{"compound": "CoPd5", "space_group": "C2/m", "method": "r2SCAN meta-GGA", "theoretical band gap [eV]": 0.00}
{"compound": "CaFeSi2O6(110) surface", "space_group": "C2/c", "method": "r2SCAN meta-GGA", "ionization potential [eV]": 3.82}
{"compound": "Ti3Sn7O20", "space_group": "Cmmm", "method": "r2SCAN+rVV10", "volume [Å³ per atom]": 11.5}
{"compound": "half-Heusler HfPtSn", "method": "r2SCAN+rVV10", "energy of formation [eV per atom]": -1.09}
{"compound": "ZnIn2TeS3", "space_group": "P2/m", "method": "strained cells' levels (r2SCAN, without spin-orbit coupling)", "electrons' deformation potential [eV]": 3.3}
{"compound": "ordered Na1.5Li0.5ThS3", "space_group": "C2/m", "method": "HSE06 hybrid DFT", "energy of formation [eV per atom]": -1.82}
{"compound": "terbium orthoferrite(10-11) surface", "space_group": "R-3", "method": "r2SCAN+U", "surface energy [J/m²]": 1.14}
{"compound": "Zn3In2Te6", "space_group": "C2", "method": "r2SCAN+rVV10", "bulk modulus [GPa]": 38}
{"compound": "K2GeSi6O15", "space_group": "Cc", "method": "r2SCAN meta-GGA", "bulk modulus [GPa]": 51}
{"compound": "Mn3Au11", "space_group": "C2/m", "method": "r2SCAN meta-GGA", "energy of formation [eV per atom]": -0.21}
{"compound": "L12 HfIr3", "method": "r2SCAN meta-GGA", "volume [Å³ per atom]": 15.3, "measured": "volume = 15.13 Å³/atom (diffraction)"}
{"compound": "Mo4N3", "space_group": "Imm2", "method": "r2SCAN, for the best-conducting or the mean polarisation", "remark": "above a zero of ε1 at 1.78 eV that is too damped to count", "energy of the lowest plasmon for the best-conducting or the mean polarisation [eV]": 13.41}
{"compound": "LaZrIr", "space_group": "Cmcm", "method": "r2SCAN meta-GGA", "net moment [μB per atom]": 0.00}
{"compound": "LaPaS4", "space_group": "R-3m", "method": "r2SCANh", "volume [Å³ per atom]": 24.2}
{"compound": "Sc2BeSi3", "space_group": "Fmmm", "method": "linear response in r2SCAN", "electron-phonon coupling λ in r2SCAN, with any correction for spin-orbit coupling": 0.14}
{"compound": "wurtzite zinc telluride", "method": "HSE06 hybrid DFT", "lattice thermal conductivity along a at 300 K by the Boltzmann equation in HSE06 [W/(m K)]": 14.88, "lattice thermal conductivity along b at 300 K by the Boltzmann equation in HSE06 [W/(m K)]": 14.88, "lattice thermal conductivity along c at 300 K by the Boltzmann equation in HSE06 [W/(m K)]": 15.43, "free path beyond which half of the heat is carried at 300 K by the Boltzmann equation in HSE06 [nm]": 279.9, "mean lattice thermal conductivity with one isotope of each element at 300 K by the Boltzmann equation in HSE06 [W/(m K)]": 15.59, "share of the heat-carrying phonons' scattering that is by four-phonon collisions at 300 K by the Boltzmann equation in HSE06 [%]": 18.8, "measured": "ZnTe (F-43m): thermal conductivity = 18 W/(m K) (300 K); ZnTe (cubic, F-43m): thermal conductivity = 0.18 W/(cm K) (300 K)"}
{"compound": "Y2GaS", "space_group": "Cmcm", "system": "temperature: 300", "method": "DFT (PBEsol)", "remark": "without scattering by electrons; metallic, and in good metals electrons carry most of the heat; the lattice part leaves out scattering by electrons, so may be too high", "lattice thermal conductivity in its best direction at 300 K by the Boltzmann equation in PBEsol [W/(m K)]": 15.08, "mean lattice thermal conductivity with one isotope of each element at 300 K by the Boltzmann equation in PBEsol [W/(m K)]": 11.16, "lattice thermal conductivity along a at 300 K by the Boltzmann equation in PBEsol [W/(m K)]": 12.21, "lattice thermal conductivity along b at 300 K by the Boltzmann equation in PBEsol [W/(m K)]": 5.82, "lattice thermal conductivity along c at 300 K by the Boltzmann equation in PBEsol [W/(m K)]": 15.08}
{"compound": "MgCd2Se2S", "space_group": "Cmc21", "method": "r2SCAN meta-GGA", "density [g/cm³]": 4.55, "energy above competing phases [meV/atom]": 34, "cohesive energy [eV/atom]": 3.01}
{"compound": "AgMg2GaTe4", "space_group": "I-4", "method": "HSE06 hybrid DFT", "net moment [μB per atom]": 0.00}
{"compound": "ScPt6Sn", "space_group": "P4/mmm", "method": "r2SCAN meta-GGA", "net moment [μB per atom]": 0.00}
{"compound": "Sc2Ni2Zn(011) surface", "space_group": "Immm", "system": "no spin", "method": "r2SCAN meta-GGA", "work function [eV]": 3.38}
{"compound": "Ba2NiZn(001) surface", "space_group": "Amm2", "system": "no spin", "method": "r2SCAN+rVV10", "surface energy [J/m²]": 0.29}
{"compound": "pyrochlore Tl2Mn2O7(110) surface", "method": "r2SCAN meta-GGA", "surface energy [J/m²]": 1.16}
{"compound": "V6AlSn", "space_group": "P4/mmm", "method": "r2SCAN meta-GGA", "remark": "the magnetic order is undecided", "largest atomic moment [μB]": 1.87, "magnetisation [T]": 0.07, "size of the spin polarisation at Fermi level [%]": 30}